DFT results

TiMoSe4 (space group C2/m), sheet, 2 layers
functional: rev-vdW-DF2
work function φ: 5.83 eV

NiRh7Pd2 (space group C2, no. 5)
functional: MACE-MPA-0 (machine-learned potential)
polycrystalline transverse sound velocity: 3.027 km s⁻¹
Debye temperature from elastic wave velocities: 416.4 K

La3Rh2AgIn3 (space group P-62m)
functional: SG4
remark: doubtful: it includes the strain energy of another functional's geometry
formation energy per atom: -0.62 eV per atom

Hf2PtGe2 (space group C2/m, no. 12)
functional: r2SCAN meta-GGA
formation energy per atom: -0.81 eV per atom

Ba3MgGe2 (space group Ibam, no. 72)
functional: HSE12+SOC
computed minimum vertical band gap: 0.660 eV

CoPd2Ni5 (space group Immm, no. 71), (001)-oriented surface, 22.5 Å film
functional: DFT (PBEsol)
work function φ: 4.76 eV

BaTeI (space group Immm, no. 71), (010)-oriented surface, 6.5 Å film
functional: HSE06 hybrid DFT
IP: 5.56 eV

Li4SrBi2 (space group R-3m), (11-20) surface, 7.2 Å film
functional: HSE12+SOC
remark: doubtful: it includes the strain energy of another functional's geometry
surface formation energy: 0.64 J/m2

Sc5Ag4Zn (space group P4/mmm), (101) surface, 6.6 Å film
functional: DFT (PBEsol)
surface formation energy: 1.57 J/m2

V3Mo2Rh (space group P4/mmm, no. 123), (101)-oriented surface, 11.5 Å film
functional: BEEF-vdW
average DOS within approximately ±0.2 eV of the Fermi level: 0.957 states/eV per atom

CaPt3B (space group P-31m, no. 162), B_i×, 30-atom cell
functional: r2SCAN meta-GGA
average DOS within approximately ±0.4 eV of the Fermi level: 0.318 states/eV per atom

IrNiGe2 (space group Pmc21)
functional: r2SCAN meta-GGA
lattice parameter along the a axis: 3.527 Å
b-axis length: 6.022 Å
unit-cell parameter c: 5.453 Å

Ga2Se2Te (space group I41md), Hg substituting for Ga, 1 in 16
functional: SevenNet-0 (machine-learned potential)
ΔE_sub: 1.05 eV

KTeOF3 (space group P2_1, no. 4), vanadium-on-tellurium substitution, 1 in 4
functional: rev-vdW-DF2
net magnetic moment of the simulation cell (spin only): 1.002 Bohr magnetons
maximum local spin moment: 0.965 Bohr magnetons

CdCl2 (space group R-3m), sheet, 5 layers
functional: DFT-LDA
cleaving energy: 0.22 J/m2

Cd2Zn4S3Te3 (space group P3m1, no. 156), V_S× (next to 1 Cd and 3 Zn), 48-atom cell
functional: vdW-DF3-opt2
computed gap between the highest occupied and lowest unoccupied levels: 0.000 eV

TiTaCo2 (space group P4/mmm, no. 123), (110)-oriented surface, 4.0 Å film
functional: HSEsol
remark: doubtful: it includes the strain energy of another functional's geometry
surface formation energy: 2.65 J/m2

TiIr3 (space group P6_3/mmc, no. 194), vanadium-on-titanium substitution, 1 in 6
functional: r2SCAN meta-GGA
ΔE_sub: 0.74 eV

Sc8P3S4 (space group C2/m, no. 12), V_Sc× (next to 1 P and 4 S), 30-atom cell
functional: r2SCAN meta-GGA
average DOS within approximately ±0.4 eV of the Fermi level: 0.385 states/eV per atom

Sc4Ru3Co (space group I4/mmm), (100) surface, 4.4 Å film
functional: HSE06 hybrid DFT
work function φ: 3.62 eV

Nb5Cr4Al (space group P4/mmm), (101) surface, 12.2 Å film
functional: HSE06 hybrid DFT
work function φ: 3.99 eV

LiFePb2O6 (space group R3, no. 146)
functional: r2SCAN meta-GGA
average DOS within approximately ±0.4 eV of the Fermi level: 0.245 states/eV per atom
spin polarization near the Fermi level: -62.58 %
maximum local spin moment: 1.371 Bohr magnetons

NaCl-type barium polonide
functional: sX-LDA
computed band gap: 1.67 eV

Mg2HgHf3Ti3Ag3 (space group Cmm2, no. 35)
functional: TM
atomic volume: 18.8 Å^3/atom

LiInSi2O6 (space group C2/c), (001) surface, 7.6 Å film
functional: vdW-DF-C09
remark: doubtful: it includes the strain energy of another functional's geometry
surface formation energy: 1.70 J/m2

Ge8SSe7 (space group Pm, no. 6), Ga_Ge (site 4 of 6), 12.5% Ga
functional: r2SCAN+rVV10
lattice parameter along the a axis: 4.683 Å
b-axis length: 7.436 Å
unit-cell parameter c: 10.59 Å
average distance from the impurity site to the 3 nearest atoms: 2.557 Å
relative change in volume per atom: -1.683 %

Nb6Ru7 (space group R-3m), (10-11) surface, 8.7 Å film
functional: r2SCAN+SOC
computed band gap: 0.00 eV

Co2NiCuAl4 (space group Amm2, no. 38)
functional: optB88-vdW
average DOS within approximately ±0.4 eV of the Fermi level: 0.491 states/eV per atom

rhombohedral LaGaO3 (space group R-3c), Be substituting for Ga, 1 in 6
functional: r2SCAN meta-GGA
lattice parameter along the a axis: 5.503 Å
unit-cell parameter c: 13.39 Å
average distance from the impurity site to the 6 nearest atoms: 1.962 Å
relative change in volume per atom: -1.446 %

Ta2Ru5Co (space group P4/mmm), neutral Ta vacancy (next to 4 Co and 8 Ru), 32-atom cell, from the pure elements
functional: r2SCAN meta-GGA
remark: doubtful: the cells may be in different spin or electronic states, so their differences needn't come from the stated change
ΔE_f: 3.87 eV

actinium oxybromide (space group P4/nmm, no. 129)
functional: r2SCAN+D3(BJ)-ATM
atomic volume: 23.2 Å^3/atom
experimental value: volume = 22.62 Å³/atom (diffraction)

beta-indium monoselenide, two-dimensional structure, 2 layers
functional: r2SCAN+D3(BJ)
electron affinity χ: 4.41 eV
experimental value: InSe (layered, R3m): electron affinity = 4.45 eV (few layers)